spline MEAM (force field) predicts that BC8 Si (+0.5% (110) biaxial strain) has a cell volume per atom of 17.1 A^3/atom. As measured, unstrained Si (Ia-3) has a volume of 18.26 Å³/atom (diffraction).
PBEsol gives Cs₂KRbCa₄Sb₄ [#107] a polycrystalline shear wave velocity of 1.587 km/s and a θD from elastic constants of 153.7 K.
optB88-vdW predicts that MgCu₂SiTe₄ [#121] (remark: without LO-TO splitting) has a highest optical phonon frequency at Γ of 340 cm^-1.
r²SCAN gives intermetallic RuPdAlGa [#47] (cell parameters taken from RuPdZnGa) an electron-phonon coupling parameter of 0.194 and an average distance an electron travels between collisions at 300 K of 30.65 nm.